Simulation summary

r²SCAN predicts that KInO2 (R-3m) has an electronic contribution to the dielectric constant from r2SCAN of 3.59. r²SCAN gives Zn2Pd (P6_222, hexagonal) an E_f of -0.42 eV per atom. r2SCAN+rVV10 gives BiK3S3 (P2_13, cubic) a bulk modulus B of 19 GPa. HSE06 with spin-orbit coupling gives AlCu3Lu2S6 (P31m, trigonal) an offset of the lowest direct bandgap above the fundamental bandgap (HSE06 hybrid functional with spin–orbit interaction) of 0.05 eV and a HSE06 energy gap without minus with spin-orbit interaction of 0.01 eV. r²SCAN gives Li17NaO9 (Imm2, orthorhombic) a magnetic moment per atom of 0.00 μ_B/atom. r²SCAN gives a (010)-oriented surface of CrGaSiO5 (Pnma, orthorhombic) a surface energy σ of 0.93 J/m2. HSE predicts that X2-Y2SiO5 (C2/c) has a computed band gap of 6.51 eV. Measurements on it find an optical gap of 6.69 eV (8 K). GGA-PBEsol predicts that ZnNiB2O5 (P-1) has a maximum local moment m_max of 1.56 Bohr magnetons, a magnetization of 0.00 T and an energy by which FM order is favored over the best competing order of -2 meV per magnetic atom.